Calculated properties

Task: estimate the r2SCAN result for BaCu2As2 (I4/mmm).
Answer: volume 20.8 Å³ per atom

Q: What does r2SCAN+rVV10 give for (NO2)OsF6 (Cmmm)?
A: The volume is 12.6 Å³ per atom.

Q: What does PBEsol give for Cu3Ti3S8 (R-3m)?
A: The volume is 17.1 Å³ per atom.

Task: estimate the r2SCAN result for barium manganese arsenide (I4/mmm).
Answer: shear modulus 30 GPa and Young's modulus 74 GPa

Q: What does r2SCAN give for ScMnSb (P4/nmm)?
A: The volume is 20.2 Å³ per atom.

Task: estimate the r2SCAN result for LiYTiO4 (P4/nmm).
Answer: volume 11.4 Å³ per atom

Q: What does r2SCAN+rVV10 give for CoTiO2(OH)3 (P1)?
A: The theoretical least direct gap is 2.11 eV.

Task: estimate the r2SCAN+rVV10 result for the (0001) surface of Cs2CaS2 (R-3m).
Answer: ionization energy 1.61 eV

Task: estimate the r2SCAN result for RbPdF4 (C2/c).
Answer: formation energy -2.08 eV per atom

Task: estimate the r2SCAN result for Mg5Ni3Sb (P1).
Answer: volume 16.8 Å³ per atom

Q: What does PBE give for TiNb (Fd-3m)?
A: The largest atomic moment is 0.55 μB, the magnetisation is 0.23 T, the size of the spin polarisation at Fermi level is 10 % and the lead of parallel spins over the best other order is 4.8 meV per magnetic atom.

Task: estimate the r2SCAN+U result for vanadium(III) oxyfluoride (P4_2/m).
Answer: magnetic moment 0.67 μB per atom

Task: estimate the r2SCAN result for Ho2Pd2Pb (P4/mbm) (remark: 4f moments left out).
Answer: magnetic moment 0.00 μB per atom

Q: What does r2SCAN+U give for Ni4Ta2O9 (Pbcn)?
A: The formation energy is -2.16 eV per atom.

Task: estimate the r2SCANh result for PbFCl-type europium oxide chloride (P4/nmm).
Answer: volume 17.7 Å³ per atom
Measurements on it find a volume of 17.54 Å³/atom (diffraction).

Task: estimate the PBE result for Sc2V3Si4 (P2_1/c).
Answer: density 4.37 g/cm³, energy above competing phases -53 meV/atom, cohesive energy 5.48 eV/atom and states at Fermi level 0.59 per eV per atom

Task: estimate the PBE result for MnRuAl (P3m1).
Answer: density 7.60 g/cm³, energy above competing phases 46 meV/atom, cohesive energy 5.08 eV/atom and states at Fermi level 0.53 per eV per atom

Task: estimate the PBE result for La3AlC (Pm-3m).
Answer: magnetic moment 0.00 μB per atom

Task: estimate the PBEsol+DMFT at 600 K, paramagnetic result for Co2SeI2 (I-4m2) (double counting: following, kelvin: 600).
Answer: paramagnet's gap by DMFT 2.6 eV, paramagnet's largest lasting local moment along one axis by DMFT 2.8 μB and largest instantaneous local moment along one axis by DMFT 2.86 μB

Q: What does HSE06 give for PaIrSn (F-43m)?
A: The theoretical least direct gap is 1.08 eV.

Task: estimate the r2SCAN result for RbAg3Se2 (P-3m1).
Answer: magnetic moment 0.00 μB per atom

Q: What does r2SCAN+U give for CdCoO3 (P-1)?
A: The volume is 10.9 Å³ per atom.

Task: estimate the r2SCAN+rVV10 result for Pb2ZnF6 (Cmce).
Answer: magnetic moment 0.00 μB per atom

Q: What does r2SCAN+rVV10 give for stannite-type Cu2HgGeTe4?
A: The magnetic moment is 0.00 μB per atom.